Calculated properties

formula & space group & case & functional & remark & result & observed \\
\hline
PbSi5C2Ge4 & Pm & - & PW91 & - & DOS near E$_{F}$ (about ±0.4 eV) 0.225 states/eV per atom & - \\
tetragonal V$_{2}$MnFe & P4/mmm, #123 & - & DFT-PBEsol & - & a-axis lattice constant 2.839 Å; lattice parameter c 5.649 Å; crystal density 7.755 g cm⁻³; avg. NN distance r$_{NN}$ 2.451 Å & - \\
rhombohedral BTO & - & - & DFT-PBE & - & average volume per atom 14 A^3/atom & volume = 12.85 Å³/atom (diffraction) \\
hexagonal Pt$_{2}$Zn$_{3}$ & P6$_{3}$/mmc, #194 & - & DFT (LDA) & doubtful & DOS near E$_{F}$ (about ±0.2 eV) 0.327 states/eV per atom & - \\
Cs2O & R-3m & - & GW (G₀W₀@PBE) & - & computed band gap 1.0 eV & band gap = 2.0 eV (approximate) \\
orthorhombic Cs$_{3}$Cl$_{2}$Br & Immm, #71 & - & DFT-PBE & doubtful & hole effective mass (harmonic mean over directions) 1.984 mₑ & - \\
δ-TiCu & P4/mmm, #123 & - & PET-OMat-S (machine-learned potential) & doubtful: it relaxed to a cell whose proportions differ from the given one's by over 8%; without LO-TO splitting & top zone-centre optical mode 212 cm⁻¹ & - \\
orthorhombic Ga$_{3}$AlN$_{2}$Sb$_{2}$ & Cmm2, #35 & - & DFT-PBEsol & - & crystal density 5.724 g cm⁻³; avg. NN distance r$_{NN}$ 2.133 Å; a-axis lattice constant 6.443 Å; b 7.980 Å; lattice parameter c 5.728 Å; average Sb-site bond length (4 nearest neighbors) 2.712 Å & - \\
rhombohedral Al$_{2}$CS & R3m, #160 & - & PBE+D3 & - & hole effective mass (harmonic mean over directions) 0.479 mₑ & - \\
orthorhombic BiVSe$_{4}$ & Cmmm, #65 & - & MACE-MPA-0 (machine-learned potential) & - & average volume per atom 27 A^3/atom & - \\
trigonal Fe$_{2}$Co$_{5}$Pt$_{3}$ & P3m1, #156 & - & DFT-PBEsol & - & a-axis lattice constant 2.614 Å; lattice parameter c 20.81 Å; crystal density 13.37 g cm⁻³; avg. NN distance r$_{NN}$ 2.485 Å & - \\
HfSSe & Cm & - & vdW-DF-cx & - & computed direct band gap 0.840 eV & - \\
trigonal In$_{2}$AlN$_{3}$ & P3m1, #156 & - & GW (G₀W₀@LDA) & - & computed band gap 0.9 eV & - \\
NiAs-type MoN & P63/mmc & - & DFT-PBE & - & crystal density 9.059 g cm⁻³; avg. NN distance r$_{NN}$ 2.179 Å; a-axis lattice constant 2.861 Å; lattice parameter c 5.687 Å; average Mo-site bond length (6 nearest neighbors) 2.179 Å & MoN (hexagonal): density = 9.2 g/cm³ (298 K) \\
monoclinic zirconium molybdate & C2/c, #15 & biaxially strained by +1.5% in the (010) plane & vdW-DF-cx & - & E$_{strain}$ 3.479 meV/atom; average in-plane stress (tensile positive) 2.779 GPa & - \\
tetragonal CaAuNiP$_{2}$ & I$\bar{4}$m2, #119 & - & DFT (r2SCAN) & - & DOS near E$_{F}$ (about ±0.2 eV) 0.263 states/eV per atom & - \\
tetragonal NiCu$_{5}$ & P4/mmm, #123 & - & MACE-MPA-0 (machine-learned potential) & - & average volume per atom 12 A^3/atom & - \\
orthorhombic Ta$_{2}$CuAl & Pmmm, #47 & - & PET-OMat-S (machine-learned potential) & - & Voigt–Reuss–Hill shear modulus 54.70 GPa; VRH-averaged elastic modulus E 147.6 GPa; VRH Poisson's ratio 0.349; longitudinal wave speed c$_{L}$ in a polycrystal 4.474 km/s; polycrystalline transverse sound velocity 2.154 km/s; Θ$_{D}$ (elastic) 286.5 K & - \\
rhombohedral Sn$_{2}$SeTe & R$\bar{3}$m, #166 & with the lattice vectors of Pb$_{2}$SeTe & mBJ & - & computed direct band gap 0.359 eV & - \\
trigonal Sn$_{3}$TeSe$_{5}$ & P3m1, #156 & - & DFT (LDA) & - & DOS near E$_{F}$ (about ±0.2 eV) 0.243 states/eV per atom & - \\
CdI2-type platinum diselenide & - & - & PBE+D3(BJ) & - & a-axis lattice constant 3.772 Å; lattice parameter c 4.808 Å; crystal density 9.897 g cm⁻³; avg. NN distance r$_{NN}$ 2.527 Å; distance from platinum to the closest atom in its first coordination shell 2.527 Å; largest Pt–ligand distance in the first coordination shell 2.527 Å & a = 3.732, c = 5.072 Å (CdI2 type), density = 9.53 g/cm³ \\
monoclinic WNbCN & Pm, #6 & - & DFT-PBE & - & DOS near E$_{F}$ (about ±0.2 eV) 0.518 states/eV per atom & - \\
tetragonal Sr$_{2}$TiSnO$_{6}$ & P4/mmm, #123 & - & DFT-PBEsol & - & a-axis lattice constant 3.986 Å; lattice parameter c 7.932 Å; crystal density 5.769 g cm⁻³; avg. NN distance r$_{NN}$ 2.119 Å & - \\
MnFe2Ni9 & P-3m1 & +3% biaxial strain in the (0001) plane, other dimensions held & DFT-PBE & - & net magnetic moment μ 1.2 μB/atom & - \\